crystal  space group  system  experimental value  theory  remark  result
Zr6PdSn  P3  -  -  PET-OMAD-S (machine-learned potential)  -  lowest optical phonon at the zone centre (negative if imaginary) 57.94 cm⁻¹
Sn3O4  Pbam  -  -  MACE-MPA-0 (machine-learned potential)  -  shear modulus (Hill average) 23.50 GPa; Young's modulus (Hill average) 60.25 GPa; Poisson's ratio (Hill average) 0.282; longitudinal speed of sound in a polycrystal 3.605 km/s; transverse speed of sound in a polycrystal 1.987 km/s; elastic Debye temperature 257.7 K
C6H4BBrO2  C2/c  -2.25% biaxial strain in the (001) plane, other dimensions held  -  TASK  -  electron effective mass 2.16 m_e
ScIrCoB2  I-4m2  -  -  MACE-MPA-0 (machine-learned potential)  -  formation energy -0.65 eV/atom
Ge2H6O2S  Cmcm  -1.5% uniaxial strain along [010]  -  TPSS  -  electron effective mass 0.82 m_e
Sr2SiGeH12  R-3m  +1.2% biaxial strain in the (0001) plane  -  r2SCAN  doubtful  hole mass (harmonic mean over directions) 0.764 m_e
Au6Mn5  Immm  at 4 GPa  -  PBEsol  -  longest distance from Au to its first shell of neighbours 2.842 Å; change in volume -2.836 %
L12 PdCu3  Pm-3m  -  volume = 12.56 Å³/atom (diffraction)  PET-OMat-S (machine-learned potential)  -  volume 12.8 Å³/atom